Calculated properties

[r2SCAN+rVV10] In3MgNa3Cl8 (space group R-3m): mean atomic volume = 26.8 Å3/atom
[r2SCAN meta-GGA] Au3FeSc4 (space group P4/mmm): real part of the dielectric function at 633 nm = -3.8, imaginary permittivity ε″ at 633 nm = 7.7
[r2SCAN meta-GGA] NbInO4 (space group C2/m): G-modulus = 46.3 GPa, Young's modulus of elasticity = 127 GPa, Poisson's ratio = 0.37, mass density = 5.26 g/cm3, bulk modulus = 165 GPa, Ranganathan–Ostoja-Starzewski anisotropy index = 1.3 [observed: NbInO4 (P2/c): bulk modulus = 179 GPa (powder, synchrotron X-ray diffraction under pressure)]
[r2SCAN meta-GGA] ZrRuAl2 (space group P4/mmm) (remark: metallic, and in good metals electrons carry most of the heat): B/G = 1.62, longitudinal sound velocity v_L = 6.51 km s⁻¹, sound velocity v_T (shear mode) = 3.79 km s⁻¹, mean sound speed = 4.20 km s⁻¹, Debye temperature = 494 K, minimal lattice thermal conductivity (k_min) = 1.2 W m-1 K-1
[r2SCAN+rVV10] VPd3Te4 (space group P-43m): plasma energy ħω_p = 2.67 eV, v_F,rms = 3.19 ×10⁵ m/s, product of electrical resistivity ρ and carrier mean free path λ = 25.4 ×10⁻¹⁶ Ω m², spin polarization of the current = -17 %
[r2SCAN meta-GGA] SnAu2SrGe (space group P4/nmm): G-modulus = 25.0 GPa, Young's modulus of elasticity = 67.5 GPa, Poisson's ratio = 0.35, mass density = 9.64 g/cm3, bulk modulus = 74.0 GPa, Ranganathan–Ostoja-Starzewski anisotropy index = 0.14
[r2SCAN+U] HfCrBiO6 (space group P42nm): antiferromagnetic ordering temperature = 13 K, mean-field transition temperature T_MF = 24 K, Curie-Weiss temperature θ_CW = -56 K, width of the magnon spectrum = 5.0 meV, fastest spin-wave speed = 3.0 km s⁻¹, lowest spin-wave speed c_min = 1.9 km s⁻¹
[r2SCAN meta-GGA] TlZnInF6 (space group Imma): mean atomic volume = 17.3 Å3/atom